Y2GeCl2 (R-3m) by HSE06+D3(BJ) → calculated widest band gap in the vicinity of the Fermi level 0.496 eV, calculated gap between the highest occupied and lowest unoccupied levels 0.496 eV
rhombohedral KNbO3 (R3m) by DFT-r2SCAN (remark: doubtful: two programs disagree under PBEsol) → calculated widest band gap in the vicinity of the Fermi level 2.709 eV, calculated gap between the highest occupied and lowest unoccupied levels 2.709 eV
SrBiNO5 (P1) by PBEsol+D3(BJ) → calculated widest band gap in the vicinity of the Fermi level 2.273 eV, calculated gap between the highest occupied and lowest unoccupied levels 2.273 eV
In2GaBAs4 (Pmm2) by HSE12 → calculated widest band gap in the vicinity of the Fermi level 0.775 eV, calculated gap between the highest occupied and lowest unoccupied levels 0.775 eV
KZn2BO3Br2 (R32), neutral B vacancy, 36-atom cell by DD-r2SCANH (remark: doubtful) → calculated widest band gap in the vicinity of the Fermi level 2.697 eV; vs observed: undoped KZn2BO3Br2 (R32): optical gap = 5.93 eV (UV absorption)
FeSi4P4 (P1), Ru incorporated on the Fe sublattice, substituted fraction x = 1/4 by DFT-HSE06 → calculated widest band gap in the vicinity of the Fermi level 1.985 eV, calculated gap between the highest occupied and lowest unoccupied levels 1.985 eV; vs observed: undoped FeSi4P4 (P1): band gap = 1.18 eV (powder, diffuse reflectance)
PtCuPS2 (Cmc21), neutral interstitial Ar, supercell of 30 atoms by B1WC (remark: doubtful) → calculated widest band gap in the vicinity of the Fermi level 0.939 eV, calculated gap between the highest occupied and lowest unoccupied levels 0.939 eV
rock salt NiO by DFT-HSE06 (remark: not the ground state) → calculated widest band gap in the vicinity of the Fermi level 3.064 eV, calculated gap between the highest occupied and lowest unoccupied levels 3.064 eV, maximum atom-resolved spin moment 1.757 μB; vs observed: band gap = 3.8 eV (rocksalt, reflectance), ordered moment = 1.94 μB (for Ni, at 2 K, by neutron diffraction, on a powder)
BaFe2B2O7 (R32), N incorporated on the O sublattice (2-fold site), substituted fraction x = 1/28 by DFT-PBEsol (remark: not the ground state; doubtful) → calculated widest band gap in the vicinity of the Fermi level 0.452 eV
M-YTaO4 (C2/c), C substituting for O (3-fold site), 12.5% C by DFT-HSE06 → calculated widest band gap in the vicinity of the Fermi level 2.150 eV, calculated gap between the highest occupied and lowest unoccupied levels 2.150 eV, total spin moment per cell 2 μB; vs observed: undoped YTaO4 (C2/c): optical gap = 5.0 eV (single crystal, absorption edge from Tauc plots of polarized transmittance)
LaBi2AlO6 (R3) by SG4 → calculated widest band gap in the vicinity of the Fermi level 2.774 eV, calculated gap between the highest occupied and lowest unoccupied levels 2.774 eV
CoSb2-type IrN2 by RS-DDH → calculated widest band gap in the vicinity of the Fermi level 0.745 eV, calculated gap between the highest occupied and lowest unoccupied levels 0.745 eV